First-principles data

* Ti3SiC2 (P63/mmc): DFT (r2SCAN) cell volume per atom 12.0 Å^3/atom; vs observed: volume 11.96 Å³/atom (diffraction)
* CaMn₄O₈ (No. 2): r2SCAN+U shear modulus μ 50 GPa, Young's modulus 127 GPa
* GaNi₃Sn₂ (No. 191), (0001)-oriented surface, spin-restricted: DFT (r2SCAN) γ_surf 1.18 J/m^2
* Mg3ZnSe4 (P-43m): DFT (r2SCAN) bulk modulus B 53 GPa